First-principles data

* Zr$_2$MoAu (space group No. 123): MACE-MPA-0 (machine-learned potential) K$_0$ 128 GPa
* Hg$_2$Cd$_4$S$_3$Se$_3$ (space group No. 156), +0.8% biaxial strain in the (0001) plane: Stillinger-Weber (force field) strain energy E$_s$ 1.222 meV atom⁻¹, avg. in-plane stress (+ = tension) 0.926 GPa
* CoNiAl$_3$ (space group No. 44), +0.5% biaxial strain in the (100) plane: r2SCAN meta-GGA N(E) within ~0.2 eV of E$_F$ 0.587 states/eV per atom, strain energy E$_s$ 0.516 meV atom⁻¹, avg. in-plane stress (+ = tension) 1.416 GPa
* zirconium germanate (ZrGeO$_4$) (space group No. 65): r2SCAN meta-GGA V/N 11.1 Å³ per atom [experiment: ZrGeO4 (I41/a): volume 10.41 Å³/atom (diffraction)]
* HfTiIr$_2$Co$_2$Ga$_2$ (space group No. 115): r2SCAN meta-GGA V/N 14.2 Å³ per atom
* rutile hafnium oxide: MACE-MPA-0 (machine-learned potential) G$_{VRH}$ 103.4 GPa, modulus of elasticity (Hill average) 266.6 GPa, elastic stiffness constant C$_{11}$ 265.3 GPa, elastic stiffness constant C$_{12}$ 177.0 GPa, elastic stiffness constant C$_{13}$ 148.2 GPa, elastic stiffness constant C$_{33}$ 455.3 GPa [experiment: HfO2 (P21/c): shear modulus 109.2 GPa (powder, sonic resonance at room temperature), Young's modulus 283.6 GPa (powder, sonic resonance at room temperature)]
* YVNi$_2$Sn$_2$ (space group No. 160): MACE-MPA-0 (machine-learned potential) G$_{VRH}$ 36.10 GPa, modulus of elasticity (Hill average) 95.74 GPa, elastic stiffness constant C$_{11}$ 143.9 GPa, elastic stiffness constant C$_{12}$ 64.07 GPa, elastic stiffness constant C$_{13}$ 66.98 GPa, elastic stiffness constant C$_{33}$ 141.9 GPa
* Ba$_2$SrO$_3$ (space group No. 71), Imm2 order: DFT (PBEsol) ΔE vs. Immm order 0.002 meV atom⁻¹
* AlGa$_4$NP$_4$ (space group No. 1), -1.6% biaxial strain in the (001) plane: HSE06 hybrid DFT calculated E$_g$ 2.22 eV
* Mn3FeNi4 (space group P4/mmm): DFT (PBEsol) V/N 11.6 Å³ per atom
* Ir$_7$Ag (space group No. 225): HSE06 hybrid DFT N(E) within ~0.2 eV of E$_F$ 0.800 states/eV per atom, G$_{VRH}$ 171.9 GPa, modulus of elasticity (Hill average) 441.8 GPa, elastic stiffness constant C$_{11}$ 498.0 GPa, elastic stiffness constant C$_{12}$ 265.3 GPa, elastic stiffness constant C$_{44}$ 223.2 GPa
* Pt$_3$HgIn$_2$ (space group No. 123), +3% biaxial strain in the (001) plane: BEEF-vdW (remark: doubtful: it relaxed to a cell whose proportions differ from the given one's by over 8%) N(E) within ~0.2 eV of E$_F$ 0.416 states/eV per atom, strain energy E$_s$ -1.640 meV atom⁻¹, avg. in-plane stress (+ = tension) -0.439 GPa
* Al$_9$In$_3$N$_2$ (space group No. 164): TM N(E) within ~0.4 eV of E$_F$ 0.350 states/eV per atom
* In$_3$Al$_2$N$_2$P$_3$ (space group No. 160), -3% biaxial strain in the (0001) plane: GAM V/N 18.9 Å³ per atom
* BaTa2O6 (space group C2/m): v2-sregTM electron effective mass m* 1.11 mₑ
* Pd$_2$In$_3$ (space group No. 194): HSE06 hybrid DFT V/N 21.4 Å³ per atom
* Hg$_3$Be$_2$Se$_4$Te (space group No. 44), on the lattice of Cd3Be2Se4Te: HSE06 hybrid DFT calculated E$_g$ 0.60 eV
* Mg$_6$Pt$_2$Ag (space group No. 164): DFT-LDA N(E) within ~0.2 eV of E$_F$ 0.356 states/eV per atom
* L12 TiIr$_3$ (space group No. 221): HSE06 hybrid DFT V/N 14.1 Å³ per atom [experiment: volume 14.36 Å³/atom (diffraction)]
* Mg$_3$Ag$_2$P$_2$S (space group No. 123): DFT (PBEsol) V/N 17.6 Å³ per atom
* MnFe$_2$Pt (space group No. 119): DFT-LDA (remark: not the ground state; doubtful) heat of formation -0.09 eV per atom
* RbIF (space group I4/mmm), on the lattice of CsIF: r2SCAN meta-GGA elastic stiffness constant C$_{33}$ 42.07 GPa, elastic stiffness constant C$_{44}$ 2.15 GPa, Voigt-Reuss-Hill Poisson ratio ν$_{VRH}$ 0.315, isotropic aggregate V$_P$ 2.045 km/s, polycrystalline shear wave velocity 1.063 km/s, Debye temperature (elastic) 108.8 K
* zirconium silicon sulfide (ZrSiS) (space group No. 129), -3% biaxial strain in the (110) plane: WC V/N 15.8 Å³ per atom [experiment: unstrained ZrSiS (P4/nmm): volume 16.95 Å³/atom (diffraction)]
* In9SnBi2 (space group P4/mmm): DFT (PBEsol) N(E) within ~0.4 eV of E$_F$ 0.503 states/eV per atom
* cubic lanthanum aluminate (space group No. 221): DFT (PBEsol) heat of formation -3.41 eV per atom [experiment: La2Al2O6 (R-3c): formation enthalpy -3588 kJ/mol (298 K)]
* AgCu$_2$O$_4$ (space group No. 74), -1.5% biaxial strain in the (010) plane: rSCAN N(E) within ~0.4 eV of E$_F$ 0.435 states/eV per atom
* AuBiTe (space group No. 15), +2.4% biaxial strain in the (001) plane: r2SCAN meta-GGA strain energy E$_s$ 6.813 meV atom⁻¹, avg. in-plane stress (+ = tension) 1.426 GPa
* Pb2H2Cl4 (space group P21/c): r2SCAN meta-GGA (remark: doubtful: it includes the strain energy of another functional's geometry) heat of formation -0.66 eV per atom
* In2PbFeCl6 (space group R-3), -2.4% uniaxial strain along [11-20], other dimensions held: PBEsol+DMFT largest screened d-shell local moment in the paramagnetic phase 3.826 μB, largest instantaneous d-electron local moment 3.851 μB
* Cu$_2$ZnGeTe$_4$ (space group No. 40): DFT (PBEsol) N(E) within ~0.4 eV of E$_F$ 0.351 states/eV per atom, ΔE vs. I$\bar{4}$ order 43.53 meV atom⁻¹
* FeNi$_6$Ge (space group No. 123), +1.6% uniaxial strain along [001]: SCAN N(E) within ~0.2 eV of E$_F$ 0.561 states/eV per atom, near-E$_F$ spin polarization -50.80 %, highest spin magnetic moment among all atomic sites 3.214 μB
* CaLiGa$_3$ (space group No. 119), -4.5% uniaxial strain along [100], other dimensions held: DFT-LDA N(E) within ~0.2 eV of E$_F$ 0.339 states/eV per atom, strain energy E$_s$ 11.99 meV atom⁻¹, uniaxial stress (tension positive) -4.598 GPa